First-principles data

| Compound | Space group | Case | Functional | Remark | Result | experimental value |
|---|---|---|---|---|---|---|
| CuGaF4 | Cmmm | - | SevenNet-l3i5 (machine-learned potential) | - | heat of formation -2.1 eV per atom | - |
| beta-Sn3N4 | #176 | - | PBE | - | lowest zone-center optical phonon frequency (negative if imaginary) 56.43 cm-1 | - |
| Ti3Se5S | - | sheet, +1.5% biaxial strain in its plane | revPBE | - | DOS within ~0.2 eV of EF 0.202 states/eV per atom | - |
| CoAgCu2 | #166 | - | PBEsol | - | heat of formation 0.2 eV per atom | - |
| ThB12 | #225 | - | PET-OMat-S (machine-learned potential) | - | heat of formation -0.2 eV per atom | - |
| Au | #225 | - | r²SCAN | - | mean atomic volume 18 A^3/atom | volume = 16.96 Å³/atom (diffraction) |
| LaIr3Si2 | #191 | - | PBEsol | doubtful | DOS within ~0.2 eV of EF 0.318 states/eV per atom | - |
| ZrTiS4 | P21212 | - | revPBE | doubtful: it includes the strain energy of another functional's geometry | heat of formation -1.2 eV per atom | - |
| Nb2WCrN2 | P4mm | - | r²SCAN | - | mean atomic volume 12 A^3/atom | - |
| Ba2CaWO6 | #87 | biaxial ε∥ = -4.5%, (110) plane | PBEsol | - | mean atomic volume 14 A^3/atom | unstrained Ba2CaWO6 (I4/m): volume = 14.76 Å³/atom (diffraction) |
| corundum-type Ga2O3 | - | - | PBEsol+D3 | doubtful: it includes the strain energy of another functional's geometry | E − E(C2/m) -52.41 meV per atom | - |
| TiPtTe4 | #10 | - | PBE+D3(BJ) | - | DOS within ~0.2 eV of EF 0.576 states/eV per atom; spin polarization P close to the Fermi level 18.63 %; maximum site-projected spin moment 0.177 μ_B | - |